DFT results

We ran HSE06 on KCr(SeO₄)₂ in #12 and found that its calculated energy gap is 4.6 eV.

We ran HSE06 on Mg₂RhP in #38 and found that its calculated energy gap is 0.0 eV.

When TlRuF₆ in #166 is calculated with HSE06, the calculated energy gap is 2.7 eV.

When Th₂PuN₅ in #15 is calculated with HSE06, the calculated energy gap is 1.4 eV.

When CsAs₄O₆Br in #191 is calculated with HSE06, the calculated energy gap is 4.3 eV.

When C₁₅H₉Br₂NO₃ in #2 is calculated with r²SCAN+rVV10, the calculated energy gap is 1.8 eV.

We ran HSE06 on Ba₂Ru₃O₁₀ in #12 and found that its calculated energy gap is 1.4 eV.

We ran r2SCAN on Pd₄GeP in #62 and found that its calculated energy gap is 0.0 eV.

When C12H28Cd3N30O2 in C2 is calculated with HSE06, the calculated energy gap is 4.2 eV.

When RbKAu₂F₈ in #82 is calculated with r2SCAN, the calculated energy gap is 3.0 eV.

When Tl2HgSnS4 in I-42m is calculated with HSE06, the calculated energy gap is 1.5 eV.

When Tl₂PaNpSe₄ in #10 is calculated with HSE06, the calculated energy gap is 0.0 eV.

We ran HSE06 on gallium tantalate in #30 and found that its calculated energy gap is 5.1 eV. When GaTaO4 (P2/c) is measured, the band gap is 4.61 eV (powder, diffuse reflectance).

We ran HSE06 on C21H13CdNO4 in P-1 and found that its calculated energy gap is 3.5 eV.

We ran HSE06 on C₁₆H₁₃N₃O₅ in #4 and found that its calculated energy gap is 3.1 eV.

We ran r2SCAN on NpAu₂Si₂ in #139 and found that its calculated energy gap is 0.0 eV.